First-principles data

crystal & symmetry & case & theory & result & observed \\
\hline
Co$_2$Pt$_4$Ga & C2/m, no. 12 & double counting: fixed, kelvin: 600 & PBEsol+DMFT at 600 K with a fixed double counting, paramagnetic & paramagnetic DMFT band gap 0.0 eV; DMFT quasiparticle mass enhancement m*/m$_b$ 2.9; γ per formula unit (DMFT) 94.7 mJ/(mol K²); largest long-time local moment (z component, paramagnetic DMFT) 1.4 Bohr magnetons; maximum instantaneous local moment along a single axis (DMFT) 1.81 Bohr magnetons & - \\
Sr2Co2O5 & Cmmm & - & HSE & mean atomic volume 12.6 Å^3/atom & Sr2Co2O5 (Ima2): volume 13.36 Å³/atom (diffraction) \\
barium ruthenate (BaRuO$_3$) & P6$_3$/mmc, no. 194 & - & r²SCAN & mean atomic volume 14.5 Å^3/atom & BaRuO3 (R-3m): volume 13.78 Å³/atom (diffraction) \\
Zr$_{13}$Co$_8$Au$_6$Sn$_{13}$ & R3, no. 146 & - & r²SCAN & mean atomic volume 20.1 Å^3/atom & - \\
Fe$_3$Cl$_8$ & C2, no. 5 & - & r²SCAN & formation energy from the elements -1.08 eV/atom & - \\
NaMnWCl$_6$ & P312, no. 149 & - & r2SCAN with spin-orbit coupling in second variation & magnetic anisotropy energy density K calculated with the r²SCAN functional 0.71 MJ/m³; E$_{MCA}$ per magnetic atom from r2SCAN 0.488 meV; orbital moment m$_L$ of the most magnetic atom calculated with r²SCAN 0.001 Bohr magnetons & - \\
rubidium orthovanadate (Rb$_3$VO$_4$) & I$\bar{4}$3m, no. 217 & - & r²SCAN & ρ$_{calc}$ 3.80 g/cm³; decomposition energy (negative if stable) 86 meV/atom; energy of cohesion 4.55 eV/atom & - \\
Co$_2$OsSi & F$\bar{4}$3m, no. 216 & - & r²SCAN & formation energy from the elements -0.11 eV/atom & - \\
LaAlSiH & I4$_1$md, no. 109 & - & r²SCAN & mean atomic volume 17.4 Å^3/atom & - \\
Ru$_2$HfIn & Fm$\bar{3}$m, no. 225 & - & r²SCAN & ρ$_{calc}$ 12.45 g/cm³; decomposition energy (negative if stable) 42 meV/atom; energy of cohesion 5.85 eV/atom; total density of states (TDOS) at E$_F$ 0.95 per eV per atom & - \\
Ba$_2$AgSb & Fm$\bar{3}$m, no. 225 & - & HSE & calculated band gap 0.50 eV & - \\
Ba$_5$Mn$_2$O$_9$ & Imm2, no. 44 & - & r2SCAN+U & maximum local magnetic moment 2.56 Bohr magnetons; net magnetization 0.00 T; energy of the lowest non-ferromagnetic order relative to the ferromagnetic state -3 meV per magnetic atom & - \\